Computed values

PBEsol run on CuAgSe (P4/nmm), +0.5% [110] uniaxial strain finished: cell parameter a = 4.071 Å, c lattice constant = 6.107 Å, crystallographic density Dx = 8.218 g cm⁻³, average nearest-neighbor distance = 2.610 Å, min. Ag–1NN distance = 2.692 Å, longest Ag–neighbour distance in the first coordination sphere = 2.904 Å [experimental value: unstrained CuAgSe (tetragonal, P4/nmm): density 7.91 g/cm³; unstrained CuAgSe (eucairite, P4/nmm): a = 4.07, c = 6.29 Å]
PBE+U run on Gd2BaS4 (Pnma) finished: cell parameter a = 12.36 Å, lattice constant b = 4.102 Å, c lattice constant = 14.71 Å
PBEsol run on Ge3Si11 (R3m), -0.5% [0001] uniaxial strain finished: cell parameter a = 3.879 Å, c lattice constant = 66.04 Å, crystallographic density Dx = 3.050 g cm⁻³, average nearest-neighbor distance = 2.356 Å, min. Ge–1NN distance = 2.379 Å, longest Ge–neighbour distance in the first coordination sphere = 2.438 Å
PBE run on HfSiO4 (Ima2), -0.5% [100] uniaxial strain finished: cell parameter a = 5.560 Å, lattice constant b = 10.10 Å, c lattice constant = 10.86 Å, crystallographic density Dx = 2.948 g cm⁻³, average nearest-neighbor distance = 1.728 Å, min. Hf–1NN distance = 1.916 Å [experimental value: unstrained HfSiO4 (tetragonal, I41/amd): density 7 g/cm³ (298 K)]
PBEsol run on InGaO3 (R3c), -0.8% biaxial strain in the (0001) plane finished: cell parameter a = 5.219 Å, c lattice constant = 13.90 Å, crystallographic density Dx = 7.066 g cm⁻³, average nearest-neighbor distance = 1.971 Å, min. In–1NN distance = 2.106 Å, longest In–neighbour distance in the first coordination sphere = 2.244 Å
PBE run on Mn6Rh2Zn5 (I-42m) finished: cell parameter a = 8.901 Å, c lattice constant = 9.286 Å
PBEsol run on Al3GaP2As2 (R3m) finished: cell parameter a = 3.937 Å, c lattice constant = 38.57 Å, crystallographic density Dx = 3.488 g cm⁻³, average nearest-neighbor distance = 2.389 Å
PBE run on Pt3Zn3Sn2 (Pm) finished: cell parameter a = 5.621 Å, lattice constant b = 4.019 Å, c lattice constant = 7.136 Å, crystallographic density Dx = 11.15 g cm⁻³, average nearest-neighbor distance = 2.592 Å, conventional unit cell angle β = 109.7 °
rev-vdW-DF2 run on Ge2SbAuTe5 (P3m1), -1% biaxial strain parallel to (0001) finished: cell parameter a = 4.203 Å, c lattice constant = 16.11 Å, crystallographic density Dx = 7.425 g cm⁻³, average nearest-neighbor distance = 2.933 Å, min. Ge–1NN distance = 2.934 Å, longest Ge–neighbour distance in the first coordination sphere = 3.002 Å
PBEsol run on ordered InP0.25Sb0.75 (Pmm2) finished: cell parameter a = 4.502 Å, lattice constant b = 9.026 Å, c lattice constant = 6.328 Å, crystallographic density Dx = 5.525 g cm⁻³, average nearest-neighbor distance = 2.690 Å, min. Sb–1NN distance = 2.792 Å
r2SCAN run on TlCsCl3 (Fm-3m) finished: cell parameter a = 11.17 Å, crystallographic density Dx = 4.226 g cm⁻³, average nearest-neighbor distance = 2.914 Å, min. Cl–1NN distance = 2.607 Å, longest Cl–neighbour distance in the first coordination sphere = 2.607 Å
PBE run on rocksalt AgF (Fm-3m) finished: cell parameter a = 5.011 Å, crystallographic density Dx = 6.698 g cm⁻³, average nearest-neighbor distance = 2.505 Å [experimental value: a = 4.93 Å (NaCl type), density 7.076 g/cm³ (293 K)]
PBE run on AlGa2ScO6 (R3), -1% [11-20] uniaxial strain finished: cell parameter a = 5.098 Å, c lattice constant = 13.61 Å, crystallographic density Dx = 5.037 g cm⁻³, average nearest-neighbor distance = 1.935 Å, min. O–1NN distance = 1.896 Å, longest O–neighbour distance in the first coordination sphere = 2.213 Å
rev-vdW-DF2 run on hexagonal FeTe finished: cell parameter a = 4.069 Å, c lattice constant = 5.032 Å, crystallographic density Dx = 8.442 g cm⁻³, average nearest-neighbor distance = 2.591 Å, minimum distance from Fe to any other atom = 2.516 Å [experimental value: a = 3.8, c = 5.651 Å (NiAs type, 298 K); FeTe (P4/nmm): density 6.8 g/cm³]
rev-vdW-DF2 run on GeBi3SbTe7 (P3m1), +1.2% [11-20] uniaxial strain finished: cell parameter a = 4.372 Å, c lattice constant = 23.78 Å, crystallographic density Dx = 7.181 g cm⁻³, average nearest-neighbor distance = 3.071 Å, min. Bi–1NN distance = 3.077 Å, longest Bi–neighbour distance in the first coordination sphere = 3.277 Å
PBEsol run on Al2LaGe2 (P-3m1), -1.5% biaxial strain parallel to (0001) finished: cell parameter a = 4.210 Å, c lattice constant = 7.044 Å, crystallographic density Dx = 5.194 g cm⁻³, average nearest-neighbor distance = 2.635 Å, min. Al–1NN distance = 2.523 Å, longest Al–neighbour distance in the first coordination sphere = 2.578 Å [experimental value: unstrained Al2LaGe2 (P-3m1): a = 4.297, c = 7.013 Å (powder, X-ray diffraction)]
PBEsol run on Sb2FeGaO6 (R3) finished: cell parameter a = 5.555 Å, c lattice constant = 13.98 Å, crystallographic density Dx = 6.204 g cm⁻³, average nearest-neighbor distance = 1.949 Å, min. O–1NN distance = 1.915 Å, longest O–neighbour distance in the first coordination sphere = 2.194 Å
rev-vdW-DF2 run on InB7N8 (Cmm2) finished: cell parameter a = 5.327 Å, lattice constant b = 12.81 Å, c lattice constant = 4.582 Å, crystallographic density Dx = 3.213 g cm⁻³, average nearest-neighbor distance = 1.495 Å
PBEsol run on Al4PtCo2Ru (Cmmm), -1.5% biaxial strain parallel to (001) finished: cell parameter a = 5.695 Å, lattice constant b = 11.34 Å, c lattice constant = 3.046 Å, crystallographic density Dx = 8.816 g cm⁻³, average nearest-neighbor distance = 2.499 Å, min. Ru–1NN distance = 2.539 Å
PBEsol run on GaAg2Ba (R-3m), +0.5% biaxial strain parallel to (0001) finished: cell parameter a = 4.590 Å, c lattice constant = 17.00 Å, crystallographic density Dx = 6.788 g cm⁻³, average nearest-neighbor distance = 2.850 Å, min. Ag–1NN distance = 2.694 Å, longest Ag–neighbour distance in the first coordination sphere = 2.821 Å
PBEsol run on AlB2-type YSi2, +1% biaxial strain parallel to (0001) finished: cell parameter a = 4.110 Å, c lattice constant = 3.862 Å, crystallographic density Dx = 4.263 g cm⁻³, average nearest-neighbor distance = 2.602 Å, min. Y–1NN distance = 3.059 Å, longest Y–neighbour distance in the first coordination sphere = 3.059 Å [experimental value: unstrained YSi2 (P6/mmm): a = 3.83, c = 4.14 Å (diffraction); unstrained YSi2 (hexagonal, P6/mmm): density 4.265 g/cm³ (X-ray)]
PBE run on ordered In0.25Ga0.75Sb (R3m), under 8 GPa pressure finished: cell parameter a = 4.267 Å, c lattice constant = 41.93 Å, crystallographic density Dx = 6.111 g cm⁻³, average nearest-neighbor distance = 2.591 Å, min. Ga–1NN distance = 2.566 Å, longest Ga–neighbour distance in the first coordination sphere = 2.595 Å
PBEsol run on L12 Pd3Sn (Pm-3m), +1% uniaxial strain along [111] finished: cell parameter a = 3.982 Å, crystallographic density Dx = 11.52 g cm⁻³, average nearest-neighbor distance = 2.803 Å, min. Pd–1NN distance = 2.803 Å, longest Pd–neighbour distance in the first coordination sphere = 2.828 Å, average Poisson strain = -0.286 % [experimental value: unstrained Pd3Sn (ordered Cu3Au type, Pm-3m): a = 3.978 Å]
PBEsol run on ScNa3As2 (Cmmm), under 4 GPa pressure finished: cell parameter a = 8.233 Å, lattice constant b = 10.79 Å, c lattice constant = 3.501 Å, crystallographic density Dx = 2.816 g cm⁻³, average nearest-neighbor distance = 2.669 Å, min. Na–1NN distance = 2.701 Å